## zinc-blende gallium mononitride (F-43m, cubic)
GFN1-xTB (tight binding) results
bulk elastic modulus: 97 GPa
experiment: GaN (hexagonal): bulk modulus 210 GPa (derived from measured elastic constants, Brillouin scattering)

## InC (Fm-3m, cubic)
PBEsol results
bulk elastic modulus: 144 GPa

## BaCaNb2O6 (Fm-3m, cubic)
MACE-MPA-0 (machine-learned potential) results
bulk elastic modulus: 170 GPa

## Sc2InGaN4 (Cmmm)
SevenNet-0 (machine-learned potential) results
bulk elastic modulus: 204 GPa

## Ge3N4 (P31c)
PET-OMAD-S (machine-learned potential) results
bulk elastic modulus: 170 GPa
experiment: bulk modulus 178 GPa (α)

## ordered InP0.25Sb0.75 (Pmm2, orthorhombic)
PBE results
bulk elastic modulus: 41 GPa

## Ba2ZrTiO6 (Fm-3m, cubic)
PBE results
bulk elastic modulus: 157 GPa

## CaCdCo4O8 (F-43m, cubic)
CHGNet 0.3.0 (machine-learned potential) results
bulk elastic modulus: 87 GPa

## MgTe (Fm-3m)
PBE results
bulk elastic modulus: 46 GPa

## Co4Ag (C2)
EAM (force field) results
bulk elastic modulus: 162 GPa

## In2Ga3Sb5 (R3m)
SevenNet-l3i5 (machine-learned potential) results
bulk elastic modulus: 30 GPa

## AlBNAs (P-6m2, hexagonal)
PBE+D3(BJ) results
bulk elastic modulus: 80 GPa

## GeSc4Te7 (P-3m1, trigonal)
LDA results
bulk elastic modulus: 36 GPa

## Sb2SeTe2 (R3m, rhombohedral)
PBE+D3(BJ) results
bulk elastic modulus: 42 GPa
experiment: Sb2SeTe2 (R-3m): bulk modulus 44 GPa (powder, high-pressure X-ray diffraction)

## W2Ta2GeSi7 (Pm, monoclinic)
MACE-MPA-0 (machine-learned potential) results
bulk elastic modulus: 232 GPa

## TiCo3O6 (R3, rhombohedral)
MACE-MPA-0 (machine-learned potential) results
bulk elastic modulus: 148 GPa

## Ga2AlAs3 (Cm, monoclinic)
PET-OMat-S (machine-learned potential) results
bulk elastic modulus: 62 GPa

## AlIn2N3 (P-3m1)
PBE results
bulk elastic modulus: 184 GPa

## NbC (niobium(IV) carbide) (Fm-3m, cubic), on the lattice of HfC
PET-MAD-S 1.6 (machine-learned potential) results
bulk elastic modulus: 237 GPa
experiment: unstrained NbC (Fm-3m): bulk modulus 296 GPa

## ordered Hf0.25Zr0.75Si2 (C222, orthorhombic)
PET-MAD-S 1.6 (machine-learned potential) results
bulk elastic modulus: 122 GPa

## BaTaO3 (Pm-3m, cubic)
optB88-vdW results
bulk elastic modulus: 183 GPa

## BiSb5Te6 (P3m1, trigonal)
PET-OMAD-S+D3(BJ) (machine-learned potential) results
bulk elastic modulus: 50 GPa

## In5GaP6 (P-4m2, tetragonal)
PET-MAD-S 1.6+D3(BJ) (machine-learned potential) results
bulk elastic modulus: 69 GPa

## BiPSeTe2 (R3m, rhombohedral)
PBE+D3(BJ) results
bulk elastic modulus: 43 GPa